First-principles data

Task: estimate the HSE06 with spin-orbit coupling result for monoclinic AgHg4Te4I (space group Cm).
Answer: spin splitting at the conduction edge in HSE06 66 meV, Rashba coefficient of the conduction edge in HSE06 1.93 eV Å, share of the conduction edge's spins on one axis in HSE06 82 %, overall share of the conduction edge's spins on one axis in HSE06 81 %, valley splitting of the valence edge in HSE06 0.000 meV and excess of the least direct gap over the band gap with spin-orbit coupling in HSE06 0.00 eV

Q: What does HSE06 with spin-orbit coupling give for orthorhombic BaAg2SnS4 (space group I222)?
A: The spin splitting at the conduction edge in HSE06 is 0.000 meV, the band gap with spin-orbit coupling in HSE06 is 1.39 eV, the spin splitting at the valence edge in HSE06 is 0.000 meV, the Rashba coefficient of the conduction edge in HSE06 is 0.01 eV Å, the Rashba coefficient of the valence edge in HSE06 is 0.04 eV Å and the excess of the least direct gap over the band gap with spin-orbit coupling in HSE06 is 0.55 eV.
Experiment gives BaAg2SnS4 (I222) a band gap of 1.88 eV (orthorhombic, single crystal).

Task: estimate the HSE06 with spin-orbit coupling result for monoclinic ZrICl3 (space group Pc).
Answer: spin splitting at the conduction edge in HSE06 1 meV, band gap with spin-orbit coupling in HSE06 3.04 eV, spin splitting at the valence edge in HSE06 222 meV, linear coefficient of the conduction edge's spin splitting in HSE06 0.04 eV Å, excess of the least direct gap over the band gap with spin-orbit coupling in HSE06 0.06 eV and valley splitting of the valence edge in HSE06 222 meV

Task: estimate the HSE06 with spin-orbit coupling result for trigonal Bi3TeCl7 (space group P3m1).
Answer: spin splitting at the conduction edge in HSE06 0.000 meV, band gap with spin-orbit coupling in HSE06 2.10 eV, spin splitting at the valence edge in HSE06 222 meV, Rashba coefficient of the conduction edge in HSE06 0.00 eV Å, excess of the least direct gap over the band gap with spin-orbit coupling in HSE06 0.41 eV and valley splitting of the valence edge in HSE06 222 meV

Task: estimate the HSE06 with spin-orbit coupling result for ScHIBr (space group Cmc21).
Answer: spin splitting at the conduction edge in HSE06 19 meV, band gap with spin-orbit coupling in HSE06 2.92 eV, spin splitting at the valence edge in HSE06 0.000 meV, Rashba coefficient of the valence edge in HSE06 0.00 eV Å, excess of the least direct gap over the band gap with spin-orbit coupling in HSE06 0.29 eV and valley splitting of the valence edge in HSE06 0.000 meV

Q: What does HSE06 with spin-orbit coupling give for HgW2PS3 (space group P-6m2)?
A: The spin splitting at the conduction edge in HSE06 is 25 meV, the band gap with spin-orbit coupling in HSE06 is 1.06 eV, the spin splitting at the valence edge in HSE06 is 493 meV, the excess of the least direct gap over the band gap with spin-orbit coupling in HSE06 is 0.00 eV and the valley splitting of the valence edge in HSE06 is 493 meV.

Task: estimate the HSE06 with spin-orbit coupling result for ZnPtUO6 (space group P312).
Answer: spin splitting at the conduction edge in HSE06 144 meV, band gap with spin-orbit coupling in HSE06 2.49 eV, spin splitting at the valence edge in HSE06 122 meV, excess of the least direct gap over the band gap with spin-orbit coupling in HSE06 0.09 eV and valley splitting of the valence edge in HSE06 122 meV

Q: What does HSE06 with spin-orbit coupling give for tetragonal RbZn2SbTe (space group I4mm)?
A: The spin splitting at the conduction edge in HSE06 is 0.000 meV, the band gap with spin-orbit coupling in HSE06 is 0.62 eV, the spin splitting at the valence edge in HSE06 is 0.000 meV, the Rashba coefficient of the conduction edge in HSE06 is 0.03 eV Å, the Rashba coefficient of the valence edge in HSE06 is 0.07 eV Å and the excess of the least direct gap over the band gap with spin-orbit coupling in HSE06 is 0.02 eV.

Q: What does HSE06 with spin-orbit coupling give for beta-HgS (space group F-43m)?
A: The spin splitting at the conduction edge in HSE06 is 0.000 meV, the band gap with spin-orbit coupling in HSE06 is 0.38 eV, the spin splitting at the valence edge in HSE06 is 0.000 meV, the split-off energy of the valence edge in HSE06 is 0.062 eV, the Rashba coefficient of the conduction edge in HSE06 is 0.00 eV Å and the Rashba coefficient of the valence edge in HSE06 is 0.01 eV Å.
Experiment gives HgS (F-43m) an optical gap of 0.54 eV (film, absorption edge from transmission and reflection).

Q: What does HSE06 with spin-orbit coupling give for 3R-ZrCl2?
A: The spin splitting at the conduction edge in HSE06 is 22 meV, the band gap with spin-orbit coupling in HSE06 is 1.35 eV, the spin splitting at the valence edge in HSE06 is 43 meV, the excess of the least direct gap over the band gap with spin-orbit coupling in HSE06 is 0.70 eV and the valley splitting of the valence edge in HSE06 is 43 meV.

Task: estimate the HSE06 with spin-orbit coupling result for trigonal LiW2N4H3 (space group P3m1).
Answer: spin splitting at the conduction edge in HSE06 45 meV, band gap with spin-orbit coupling in HSE06 1.41 eV, spin splitting at the valence edge in HSE06 0.000 meV, Rashba coefficient of the valence edge in HSE06 0.02 eV Å, excess of the least direct gap over the band gap with spin-orbit coupling in HSE06 0.08 eV and valley splitting of the valence edge in HSE06 0.000 meV